Calculated properties

| compound | symmetry | case | experiment | theory | remark | result |
|---|---|---|---|---|---|---|
| C15 ScAl2 | Fd-3m | - | - | DFT-r2SCAN | without LO-TO splitting | ω_max(Γ) 473 cm^-1 |
| CdZnSe2 | P3m1 | - | CdZnSe2 (alloy, F-43m): band gap = 2.1 eV (experimental value quoted from Adachi's 2009 compilation) | DFT-PBE | - | theoretical bandgap energy 0.79 eV |
| δ-MoN | P63mc | at 10 GPa, started as P63mc | MoN (P63mc) at ambient pressure: volume = 10.01 Å³/atom (diffraction) | DFT-PBE | - | volume 9.8 A^3/atom |
| C15 NaPt₂ | Fd3̄m | pressure: 2.5 GPa | - | DFT-r2SCAN | - | near-Fermi-level density of states (DOS, window half-width ≈ 0.2 eV) 0.350 states/eV per atom |